Calculated properties

According to PBE, Li$_2$GeTeO$_6$ (R3, no. 146) has a calculated band-gap energy of 1.77 eV. As measured, it has a band gap of 4.65 eV (powder, diffuse reflectance).

According to HSE06@PBE, InY$_3$N$_4$ (Cmmm, no. 65) has a calculated band-gap energy of 2.05 eV.

According to HSE06, aluminum tantalate (Cmmm, no. 65) has a calculated band-gap energy of 3.43 eV.

At the LAK level, EuGe2-type CaSi2 (P-3m1) shows a calculated band-gap energy of 0.00 eV. When CaSi2 (Cc type, tetragonal) is measured, the band gap is 0 eV (a metal, no gap).

At the SCAN level, CuPt-ordered Ga$_2$PAs (biaxially strained by +2% in the (0001) plane) shows a calculated band-gap energy of 1.02 eV. Experimentally, unstrained GaP0.5As0.5 (alloy, F-43m) has a band gap of 2.05 eV.

At the HSE06 level, Cd$_2$SSe (P3m1, no. 156) (ε_[0001] = +1%, uniaxial) shows a calculated band-gap energy of 1.31 eV.

According to PBE, CuAu-ordered GaAlN$_2$ has a calculated band-gap energy of 2.65 eV.

According to r2SCANh, AlGa$_3$In$_2$N$_6$ (P3m1, no. 156) has a calculated band-gap energy of 1.47 eV.

According to HSE06@PBE, ZnCd$_2$S$_3$ (P3m1, no. 156) (in the unit cell of Cd$_2$ZnSe$_3$) has a calculated band-gap energy of 1.69 eV.

At the r2SCAN0 level, a 2D sheet of manganese(II) bromide shows a calculated band-gap energy of 5.65 eV.

At the SCAN level, TaWS$_2$Se$_2$ (P3m1, no. 156) shows a calculated band-gap energy of 0.00 eV.

According to PBE0@PBE, SnMg$_2$SiN$_4$ (I-4, no. 82) (under 8 GPa) has a calculated band-gap energy of 4.35 eV.